antifluorite K2Se (Fm-3m) by DFT (PBEsol) -> V/N 36.9 Å^3/atom; vs experiment: volume 37.69 Å³/atom (diffraction)
PtS2 (P-3m1) by PBE+D3(BJ) -> lowest optical-branch frequency at the BZ center (negative for an imaginary mode) 293.0 cm⁻¹
LiF2H (R-3m), +2% (0001) biaxial strain by PBE+D3(BJ) -> V/N 8.8 Å^3/atom
HfNbN2 (P4/mmm) by DFT (PBE) -> V/N 11.2 Å^3/atom
Ag2PbPBr (Cmmm) by DFT (r2SCAN) -> electronic density of states near the Fermi level (within about 0.2 eV) 0.288 states/eV per atom
In3AlP4 (P-43m), +2.4% biaxial strain in the (001) plane, other dimensions held by DFT (r2SCAN) -> mean nearest-neighbor separation 2.493 Å, minimum first-shell coordination distance d_min of P 2.434 Å, maximum distance from P to its first-shell neighbors 2.591 Å
paraelectric SnPS3, +1.5% (001) biaxial strain by PBE0@PBE -> calculated band gap Eg 3.21 eV
β1-Cu3Al (Fm-3m) by DFT (PBE) -> electronic density of states near the Fermi level (within about 0.2 eV) 0.273 states/eV per atom, mean Fermi velocity ⟨vF⟩ 11.73 10⁵ m/s
NbMnSi (P-62m) by r²SCAN+rVV10 -> net magnetic moment μ 0.79 μB/atom
RuIrGeSi (P4mm), +0.5% biaxial strain in the (001) plane by DFT (PBEsol) -> unit cell dimension a 2.914 Å, cell length c 6.333 Å, mass density 12.17 g cm⁻³, mean nearest-neighbor separation 2.541 Å, minimum first-shell coordination distance d_min of Ru 2.491 Å, maximum distance from Ru to its first-shell neighbors 2.914 Å
RuNiAl2 (P4/mmm) by DFT (PBEsol) (remark: without LO-TO splitting) -> top zone-centre optical mode 386 cm⁻¹
Sn3GeO8 (Immm) by MACE-MPA-0 (machine-learned potential) -> V/N 11.8 Å^3/atom
AlGa5P6 (Cm) by DFT (PBEsol) -> E_f -0.44 eV per atom
Ga3ScO6 (R3), R3 configuration, 50% heteroatomic pairs by GFN1-xTB (tight binding) -> V/N 10.1 Å^3/atom
ZrO2 (P42/nmc) by GW (G₀W₀@PBE) -> calculated band gap Eg 5.51 eV; vs experiment: band gap 5.8 eV (tetragonal)
CdCoO2 (P4/mmm) by DFT (PBE) (remark: not the ground state) -> net magnetic moment μ 0.75 μB/atom